DFT results

crystal, space group, system, functional, remark, result, expt.
Si2Te, Cmcm, under an applied pressure of 2 GPa, r²SCAN+rVV10, -, lowest q = 0 optical phonon frequency ν_opt (minus sign if imaginary) 34.33 1/cm, -
PdPt3Y4, P4/mmm, -, r2SCAN meta-GGA, -, intrinsic resistivity at 300 K 11.8 μΩ·cm, -
ordered Zr2PSe1.5S0.5, Pm, uniaxial strain ε = -1.5% along [100], r2SCAN meta-GGA, doubtful, density of states within about 0.2 eV of the Fermi energy 0.331 states/eV per atom, -
HgTa8, I4/mmm, -, r²SCAN+D3(BJ)-ATM+SOC, -, density of states within about 0.2 eV of the Fermi energy 0.747 states/eV per atom, -
InSiO3, P-31m, -, DFT (PBEsol), -, bulk modulus K 124 GPa, -
InGaSb2, P4/nmm, -, OFR2, -, density of states within about 0.4 eV of the Fermi energy 0.388 states/eV per atom, -
HfZnN2, I-42d, "ε_biax = +2.4% in the (001) plane, all other strains zero", PET-MAD-S 1.6 (machine-learned potential), -, energy relative to the unstrained structure 13.90 meV per atom; direction-averaged in-plane stress σip (positive for tension) 6.634 GPa, -
BiSnInAu3, R3, -, PET-OMAD-S (machine-learned potential), -, volume 22.5 Å³/atom, -
InPt5Si, P4/mmm, -, DFT (PBEsol), -, formation energy -0.55 eV per atom, -
ScInAl2N4, R-3m, at 7.5 GPa, DFT (PBEsol), "doubtful: the k-mesh, or the interpolation on it, may be too coarse", orientation-averaged phonon thermal conductivity at 300 K 15.82 W m-1 K-1; c-axis κ_lat at 300 K 9.429 W m-1 K-1; directionally averaged lattice thermal conductivity at 300 K without isotope scattering 15.84 W m-1 K-1, -
Zn4MgSr, P6/mmm, -, r2SCAN meta-GGA, -, ρ 5.033 g/cm^3; average nearest-neighbor distance 2.741 Å; unit cell dimension a 4.384 Å; c-axis length 7.402 Å; mean distance d_avg of the 10 nearest atoms from the Zn site 2.929 Å, -
Al2NbTi2, Amm2, -, optB88-vdW, -, density of states within about 0.2 eV of the Fermi energy 0.882 states/eV per atom, -
B2 AlRu, -, (110) plane strained biaxially by +1.5%, HSE06 hybrid DFT, -, volume 13.4 Å³/atom, unstrained AlRu (Pm-3m): volume = 13.39 Å³/atom (diffraction)
ordered K0.5Rb0.5AlSi, P4mm, -, MACE-MPA-0 (machine-learned potential), -, volume 26.6 Å³/atom, -
ordered Sn0.2Ge0.8S0.2Se0.8, R3m, -, SG4, doubtful: it relaxed to a cell whose proportions differ from the given one's by over 8%, volume 21.8 Å³/atom, -
chalcopyrite AgAlSe2, I-42d, -, DFT (PBEsol), -, formation energy -0.57 eV per atom, -
CuScSrTe3, P21/m, -, PET-OMat-S (machine-learned potential), without LO-TO splitting, highest optical phonon frequency at Γ 223 1/cm, -
Co2RuNb, P4/mmm, -, BEEF-vdW, -, lowest q = 0 optical phonon frequency ν_opt (minus sign if imaginary) 156.2 1/cm, -
CoLaSi3, Fmm2, -, MACE-MPA-0 (machine-learned potential), -, maximum phonon frequency at Γ (simulation cell) 350.6 1/cm, -
Si, C2/m, (001) plane strained biaxially by +4.5%, LAK, -, calculated lowest direct bandgap 0.451 eV, "unstrained Si (diamond, Fd-3m): smallest direct gap = 3.4 eV (approximate)"
1T-HfS2, P-3m1, under an applied pressure of 6 GPa, HSE06+D3(BJ), -, calculated band gap Eg 1.19 eV, "HfS2 (1T layered, P-3m1) at ambient pressure: band gap = 2.0 eV"
SrPt3Al2, P6/mmm, -, PET-MAD-S 1.6 (machine-learned potential), -, volume 18.3 Å³/atom, "volume = 18.02 Å³/atom (293 K, diffraction)"
wurtzite InSb, -, "+1.5% strain along the [0001] axis, no transverse cell relaxation", DFT-LDA, -, energy relative to the unstrained structure 2.143 meV per atom; stress along the uniaxial loading direction (positive for tension) 1.339 GPa, -
Ru4TiY3, P4/mmm, -, LAK, doubtful, density of states within about 0.2 eV of the Fermi energy 0.625 states/eV per atom, -
RuMoV2, Fm-3m, -, r2SCAN meta-GGA, -, ρ 8.989 g/cm^3; average nearest-neighbor distance 2.617 Å; unit cell dimension a 6.045 Å; mean distance d_avg of the 8 nearest atoms from the V site 2.617 Å, -
NbCoNiAl, F-43m, at 1.5 GPa, DFT (PBEsol), without LO-TO splitting, highest optical phonon frequency at Γ 317 1/cm, -
Al3PAs2, Imm2, at 2 GPa, DFT (PBEsol), -, lowest q = 0 optical phonon frequency ν_opt (minus sign if imaginary) 88.71 1/cm; orientation-averaged phonon thermal conductivity at 300 K 43.66 W m-1 K-1; directionally averaged lattice thermal conductivity at 300 K without isotope scattering 43.66 W m-1 K-1, -
ordered Ga0.5Al0.5Te0.125Se0.875, P3m1, uniaxial strain ε = +2% along [11-20], DD-RSH-CAM+SOC, -, calculated lowest direct bandgap 1.826 eV, -
Zn3Mg3S2Te3Se, Cm, -, DFT (PBEsol), -, me* 0.16 mₑ, -
Sn2TaNbO7, Cm, "+3% uniaxial strain along [001], other dimensions held", r2SCAN meta-GGA, -, total (electronic + ionic) dielectric constant 29.3, -
PbHgCu2S4, I-42m, (001) plane strained biaxially by +2%, HSE06 hybrid DFT, without LO-TO splitting, highest optical phonon frequency at Γ 311 1/cm, -
cubic MgO2, -, uniaxial strain ε = -3% along [001], HSE06 hybrid DFT, without LO-TO splitting, highest optical phonon frequency at Γ 989 1/cm, -